1. AgCu2PSe4 [I-42m], (102) surface: r²SCAN surface energy σ 0.36 J/m²
2. Mg2Cu3Si [P63/mmc]: r²SCAN RMS Fermi velocity vF,rms 8.48 10⁵ m/s, plasma frequency for light polarized along a 4.58 eV, ωp (E ∥ b) 4.58 eV, unscreened plasma frequency along c 6.57 eV
3. WAl4 [Cm]: r²SCAN RMS Fermi velocity vF,rms 3.03 10⁵ m/s, plasma frequency for light polarized along a 2.63 eV, ωp (E ∥ b) 1.32 eV, unscreened plasma frequency along c 2.70 eV
4. ReCoSi3 [Pbcn]: HSE06 calculated minimum direct energy gap 0.29 eV
5. TiMoN2 [P63/mmc], (10-10) surface: r²SCAN surface energy σ 1.28 J/m²
6. Ba3Sn2O5S2 [I213]: G0W0 from r2SCAN G₀W₀ onset energy for fast impact ionization by hot electrons 9.7 eV, calculated G0W0 band gap used for the impact ionization rates 2.54 eV, G0W0 onset energy for rapid impact ionization by hot holes 7.2 eV, G0W0 quasiparticle lifetime of electrons 15 eV above the conduction band minimum 0.96 fs
7. Ba6PdTi2O11 [Immm]: an independent-particle absorption spectrum (r2SCAN+rVV10, shifted to HSE06's gap) calculated offset of the absorption edge above Eg 0.54 eV, birefringence at a wavelength of 589 nm 0.104, real part of the complex refractive index at 589 nm 2.20
8. GeSiBr [P63/mmc], temperature: 300, bands: hse06, carriers: electrons, doping: 19: AMSET (r2SCAN's bands fitted to HSE06's, with spin-orbit coupling) n-type carrier mobility at 300 K computed with AMSET 631 cm²/Vs, electron mobility μe at 300 K along the second-highest-mobility axis (AMSET) 947 cm²/Vs, polar optical phonon (POP) fraction of intrinsic electron scattering at 300 K 71 %, electron POP scattering rate at 300 K (undoped crystal) 12.6 per ps, electron mobility at n = 10¹⁹ cm⁻³ and 300 K (AMSET) 321 cm²/Vs, σ (AMSET, ne = 10¹⁹ cm⁻³, T = 300 K) 515 S/cm
9. zincblende BeTe: DD-r2SCANH with spin-orbit coupling offset of the lowest direct gap above the band gap computed with DD-r²SCANH 1.73 eV
10. LiVO3 [Cc]: r²SCAN calculated VBM–CBM gap 3.40 eV; vs measured: LiVO3 (C2/c): band gap = 3.1 eV (powder, 295 K, diffuse reflectance)
11. Li2Ba3Zr(PO4)4 [P3]: HSE06 calculated minimum direct energy gap 5.25 eV
12. Cu3TaTe4 [P-43m], temperature: 300: Boltzmann equation in PET-MAD, on a structure that the potential relaxed and DFT didn't average phonon thermal conductivity at 300 K from Boltzmann transport with an ML potential 5.75 W/mK, lattice thermal conductivity along the most conductive direction at 300 K from the Boltzmann transport equation with a machine-learned potential 5.75 W/mK, LTC in the most thermally resistive direction at 300 K from the phonon Boltzmann equation with MLIP force constants 5.75 W/mK, lattice thermal conductivity anisotropy ratio κ_max/κ_min at 300 K (BTE, machine-learned potential) 1.00, κL,avg (300 K, isotopically pure, BTE, MLIP) 5.83 W/mK, MLIP-predicted mean relative line width of the phonon modes at 300 K from the Peierls-Boltzmann equation 1.35 %
13. YbGa2N2 [P63/mmc]: r²SCAN cell volume per atom 13.3 Å³ per atom
14. Mg5OS4 [P3m1]: r2SCAN+rVV10 bulk elastic modulus 80 GPa
15. BiMnGaO5 [Pbam]: r2SCAN+U E_form -1.83 eV atom⁻¹
16. NaBaBi [P-62m]: r2SCAN+rVV10 net spin moment 0.00 Bohr magnetons per atom
17. GaAlSb2 [P-4m2], pair: Al Ga: a learned potential, in random cells that it relaxed and DFT didn't ordering energy ΔE_ord from a machine-learned interatomic potential, in cells optimised with that potential and not with DFT 0.0 meV atom⁻¹
18. Be2AlVO6 [C2]: r²SCAN mass density 3.76 g cm⁻³, ΔE vs. competing phases 131 meV atom⁻¹, atomization energy per atom 6.07 eV atom⁻¹
19. CaIrSi3 [I4mm]: r²SCAN shear modulus 47 GPa, elastic modulus (E) 125 GPa
20. Bi2Ge4Se7 [Cm]: r2SCAN+D4 mass density 6.33 g cm⁻³, ΔE vs. competing phases 42 meV atom⁻¹
21. CsRbCd2Al2Te6 [C2/c]: r²SCAN shear modulus 9 GPa, elastic modulus (E) 25 GPa
22. NH4AlGeO4 [Cc]: r²SCAN E_form -1.53 eV atom⁻¹
23. Mg2MnNb2O8 [C2/c]: HSE06 (remark: without scattering by spins) lattice thermal conductivity κa at 300 K (Boltzmann transport, HSE06 hybrid functional) 3.61 W/mK, bb component of the lattice thermal conductivity tensor at 300 K (BTE with HSE06 force constants) 3.82 W/mK, HSE06 lattice thermal conductivity κ_lat in the c direction at 300 K from the phonon Boltzmann equation 5.53 W/mK, HSE06-BTE average κ_lat at 300 K with no isotope scattering 4.33 W/mK, maximum directional lattice thermal conductivity κ_lat at T = 300 K (BTE with HSE06 force constants) 5.60 W/mK
24. TeO2 [I41/amd]: HSE06 calculated VBM–CBM gap 1.21 eV; vs measured: TeO2 (P41212): optical gap = 3.5 eV